Computed values

Q: What does GGA-PBEsol give for ScTaH2 (Pmmm) (-1.5% biaxial strain in the (001) plane)?
A: The volume is 11.0 Å³ per atom.

Experimentally, AlRu (Pm-3m) has a volume of 13.39 Å³/atom (diffraction).
Q: What does LDA+SOC give for B2 AlRu (Pm-3m)?
A: The volume is 13.0 Å³ per atom.

Q: What does rev-vdW-DF2 give for orthorhombic Cr2I2OSe (Pmm2)?
A: The volume is 23.7 Å³ per atom.

Task: estimate the PET-OMat-S (machine-learned potential) result for TiTaNb2N4 (P4/mmm) (at 6 GPa).
Answer: volume 10.5 Å³ per atom

Task: estimate the PET-OMat-S (machine-learned potential) result for orthorhombic Co2Ge (Pnma) (+2% equibiaxial strain in (010)).
Answer: volume 11.8 Å³ per atom

As measured, HRb (Fm-3m) has a volume of 27.50 Å³/atom (diffraction).
Task: estimate the GGA-PBEsol result for rock-salt HRb (Fm-3m).
Answer: volume 25.8 Å³ per atom

Q: What does DFT-LDA give for monoclinic HfPtS4 (P2/m) (+1.5% equibiaxial strain in (100))?
A: The volume is 19.4 Å³ per atom.

Task: estimate the r2SCAN meta-GGA result for tetragonal Cu2FeSe4Ti (I-42m).
Answer: volume 21.9 Å³ per atom

Task: estimate the vdW-DF-cx result for tetragonal CuLiSb6Zr4 (I-42m) (uniaxial strain ε = -3% along [110]).
Answer: volume 22.2 Å³ per atom

Q: What does DFT-LDA give for hexagonal LaLi4Rb (P6/mmm) (uniaxial strain ε = -3% along [0001])?
A: The volume is 32.4 Å³ per atom.

In the lab, unstrained O2Si (P6222) shows a volume of 13.23 Å³/atom (diffraction).
Task: estimate the MACE-MPA-0 (machine-learned potential) result for high quartz (O2Si) (+2% equibiaxial strain in (10-10)).
Answer: volume 14.3 Å³ per atom

Q: What does GGA-PBE give for BaSrHfTiO6 (Pmmm) (-1.5% uniaxial strain along [001])?
A: The volume is 13.6 Å³ per atom.

Task: estimate the DFT-LDA result for PbGeO2 (P4/nmm).
Answer: volume 16.1 Å³ per atom

Task: estimate the GGA-PBEsol result for rhombohedral N8Si3Zr3 (R3) (+1.2% equibiaxial strain in (0001)).
Answer: volume 11.9 Å³ per atom

In the lab, AsS (P21/c) shows a volume of 24.90 Å³/atom (diffraction).
Task: estimate the MACE-MPA-0 (machine-learned potential) result for cubic AsS (Fm-3m).
Answer: volume 19.2 Å³ per atom

Q: What does r2SCAN meta-GGA give for monoclinic S2SeZn3 (Cm) (uniaxial strain ε = -0.8% along [100])?
A: The volume is 20.5 Å³ per atom.

Experiment gives unstrained F6K2Si (Fm-3m) a volume of 14.95 Å³/atom (298 K, diffraction).
Task: estimate the PET-MAD-S 1.6+D3(BJ) (machine-learned potential) result for cubic F6K2Si (Fm-3m) (+1% equibiaxial strain in (111)).
Answer: volume 14.3 Å³ per atom

Q: What does GGA-PBE give for SiGe (P3m1)?
A: The volume is 22.1 Å³ per atom.

Q: What does PET-MAD-S 1.6 (machine-learned potential) give for TaNbW2 (P2/m) (-1% uniaxial strain along [100])?
A: The volume is 16.8 Å³ per atom.

Q: What does PBE+D3(BJ) give for trigonal AuClPSb (P3m1)?
A: The volume is 23.9 Å³ per atom.

Q: What does PET-OMat-S (machine-learned potential) give for orthorhombic BrClTi (Fddd)?
A: The volume is 22.8 Å³ per atom.

Task: estimate the GGA-PBEsol result for orthorhombic Co2Fe2MnNi7 (Amm2) (-1.2% equibiaxial strain in (001)).
Answer: volume 10.5 Å³ per atom

Task: estimate the MACE-MPA-0+D3(BJ) (machine-learned potential) result for SnSiO4 (Cc).
Answer: volume 18.4 Å³ per atom

Task: estimate the GGA-PBEsol result for orthorhombic Au2NiPd3Sn2 (Pmm2).
Answer: volume 16.0 Å³ per atom

Task: estimate the BLYP result for CdHg4S5 (R3m).
Answer: volume 28.8 Å³ per atom

Q: What does DFT-LDA give for trigonal ordered CdSe0.75Te0.25 (P3m1) (-1.2% equibiaxial strain in (0001))?
A: The volume is 28.5 Å³ per atom.

Q: What does GGA-PBEsol give for monoclinic Al4Co3 (Cm)?
A: The volume is 12.7 Å³ per atom.

Task: estimate the MACE-MPA-0 (machine-learned potential) result for LaNiZn2 (Cmmm) (+3.6% uniaxial strain along [010]).
Answer: volume 20.0 Å³ per atom

Task: estimate the GGA-PBE result for monoclinic As4BIn3 (Pm).
Answer: volume 25.1 Å³ per atom

Experimentally, InN (P63mc) has a volume of 15.39 Å³/atom (diffraction).
Q: What does DFT-LDA give for wurtzite InN?
A: The volume is 15.1 Å³ per atom.

In experiments on unstrained O2Ti (P42/mnm), the volume is 10.39 Å³/atom (diffraction).
Task: estimate the Buckingham (force field) result for rutile O2Ti (uniaxial strain ε = +2% along [001]).
Answer: volume 10.2 Å³ per atom

Task: estimate the PET-OMAD-S (machine-learned potential) result for monoclinic ordered Sn0.2Ge0.8Te (Cm) (uniaxial strain ε = +1.2% along [100]).
Answer: volume 27.2 Å³ per atom